DFT results

With PBEsol, we obtain for alpha-quartz silicon dioxide (biaxial ε∥ = +2%, (0001) plane) a mean atomic volume of 13.4 A^3/atom. Experiment gives unstrained SiO2 (P3221) a volume of 12.56 Å³/atom (diffraction). Calculations on PdTe2 (space group P-3m1) with RPBE yield a mean atomic volume of 26.0 A^3/atom. When PdTe2 (P-3m1) is measured, the volume is 23.90 Å³/atom (113 K, diffraction). Calculations on antifluorite beryllium carbide (biaxial ε∥ = -3%, (001) plane) with PET-OMat-S (machine-learned potential) yield a mean atomic volume of 6.4 A^3/atom. As measured, unstrained Be2C (Fm-3m) has a volume of 6.77 Å³/atom (diffraction). Calculations on cubic barium fluoride (space group Fm-3m, no. 225) with LAK yield a mean atomic volume of 20.1 A^3/atom. Experimentally, it has a volume of 19.86 Å³/atom (diffraction). With Stillinger-Weber (force field), we obtain for zinc blende ZnS (space group F-43m, no. 216) (biaxial ε∥ = -0.8%, (001) plane) a mean atomic volume of 19.6 A^3/atom. When unstrained ZnS (F-43m) is measured, the volume is 20.51 Å³/atom (diffraction). Calculations on zinc blende silicon carbide (at 8 gigapascals) with MEAM (force field) yield a mean atomic volume of 10.0 A^3/atom. Measurements on SiC (F-43m) at ambient pressure find a volume of 10.35 Å³/atom (diffraction). Calculations on MoTa3C2 (space group P3m1, no. 156) with r2SCAN yield a mean atomic volume of 13.5 A^3/atom. With MACE-MPA-0 (machine-learned potential), we obtain for TiF2 (space group Fm-3m) a mean atomic volume of 11.7 A^3/atom. Experiment gives TiF2 (Fm-3m) a volume of 11.42 Å³/atom (diffraction). Calculations on BAl2As3 (space group P3m1, no. 156) with PBEsol yield a mean atomic volume of 19.8 A^3/atom. Calculations on zinc blende mercuric telluride with SCAN yield a mean atomic volume of 34.2 A^3/atom. In experiments on it, the volume is 33.70 Å³/atom (diffraction). Calculations on cubic perovskite potassium vanadium trifluoride with PBEsol (remark: not the ground state) yield a mean atomic volume of 14.0 A^3/atom. When it is measured, the volume is 14.10 Å³/atom (diffraction). With r2SCAN, we obtain for LaCuS2 (space group R-3m) a mean atomic volume of 29.5 A^3/atom. Experiment gives LaCuS2 (P21/c) a volume of 20.70 Å³/atom (diffraction).